Simulation summary

At the HSE06 level, a sulfur-for-oxygen substitution (next to 1 W) in h-tungsten trioxide in P63/mcm, #193 (1 in every 18 substituted) shows a calculated largest energy gap near the Fermi level of 2.046 eV and a calculated energy gap between occupied and unoccupied states of 2.046 eV. As measured, WO3 (P21/c) has a band gap of 2.8 eV (n-type).

According to MS1, sodium peroxide in P63/mmc, #194 has a calculated largest energy gap near the Fermi level of 2.545 eV and a calculated energy gap between occupied and unoccupied states of 2.545 eV.

At the HISS level, LiSr4B3N6 in Im-3m, #229 shows a calculated largest energy gap near the Fermi level of 3.829 eV and a calculated energy gap between occupied and unoccupied states of 3.829 eV.

According to HSE06, a neutral gallium vacancy (5-fold site) in Mg3Ga2O6 in R3m, #160 (cell size N_atoms = 33) has a calculated largest energy gap near the Fermi level of 2.275 eV, a calculated energy gap between occupied and unoccupied states of 0.000 eV, a net μ_spin per cell of 3 μ_B and a max. atomic spin moment m_s of 0.738 μ_B.

At the GW (G₀W₀@r2SCAN) level, Ca substituting for Cu (site 1 of 5) in Cu2WO4 in P-1 (1 in 8) shows a calculated largest energy gap near the Fermi level of 1.054 eV and a calculated energy gap between occupied and unoccupied states of 0.862 eV. Measurements on undoped Cu2WO4 (P1) find a band gap of 1.97 eV (powder, diffuse reflectance).

At the HSE06 level, a neutral cadmium vacancy in cadmium ferrite in I41/amd, #141 (cell size N_atoms = 28) shows a calculated largest energy gap near the Fermi level of 1.840 eV, a calculated energy gap between occupied and unoccupied states of 0.000 eV, a net μ_spin per cell of 0.000 μ_B and a max. atomic spin moment m_s of 4.114 μ_B. Experimentally, CdFe2O4 (Fd-3m) has a band gap of 2.3 eV (n-type electrode).

According to r2SCAN, a mercury-for-indium substitution (site 2 of 2) in Zn3In2Se6 in R3, #146 (1 in every 6 substituted) has a calculated largest energy gap near the Fermi level of 1.242 eV and a calculated energy gap between occupied and unoccupied states of 0.000 eV.

According to ωB97X, Rb2Cu2HfTe4 in C222 has a calculated largest energy gap near the Fermi level of 6.551 eV and a calculated energy gap between occupied and unoccupied states of 6.551 eV.

At the HISS level, a neutral Al-on-In antisite in InGaAl4Sb6 in Pm (48-atom cell) shows a calculated largest energy gap near the Fermi level of 1.664 eV and a calculated energy gap between occupied and unoccupied states of 1.664 eV.

At the HSE06 level, an arsenic-for-selenium substitution in a sheet of beryllium selenide (x_As = 3.12%) shows a calculated largest energy gap near the Fermi level of 3.526 eV and a calculated energy gap between occupied and unoccupied states of 0.000 eV.

According to PBE0, WMoS2Se2 in P-6m2, #187 has a calculated largest energy gap near the Fermi level of 1.317 eV and a calculated energy gap between occupied and unoccupied states of 1.317 eV. In experiments on WMoS2Se2 (alloy, P63/mmc), the optical gap is 1.74 eV (nanostructure, UV-Vis absorbance).

According to GFN1-xTB (tight binding), willemite-II Si3N4 in I-43d has a calculated largest energy gap near the Fermi level of 4.597 eV and a calculated energy gap between occupied and unoccupied states of 4.597 eV. When Si3N4 (amorphous) is measured, the band gap is 5.0 eV (stoichiometric).

At the r2SCAN level, Cu2InAlTe4 in I-42m, #121 shows a calculated largest energy gap near the Fermi level of 0.626 eV and a calculated energy gap between occupied and unoccupied states of 0.626 eV.

At the WC level, BaCuAs in P213, #198 shows a calculated largest energy gap near the Fermi level of 0.799 eV and a calculated energy gap between occupied and unoccupied states of 0.799 eV.

At the r2SCAN level, an aluminum-for-cadmium substitution (site 1 of 3) in Mg2Cd3STe4 in Cm, #8 (1 in every 9 substituted) shows a calculated largest energy gap near the Fermi level of 1.695 eV and a calculated energy gap between occupied and unoccupied states of 0.000 eV.

At the HSE06 level, SrBi2SnO6 in R3, #146 shows a calculated largest energy gap near the Fermi level of 4.060 eV and a calculated energy gap between occupied and unoccupied states of 4.060 eV.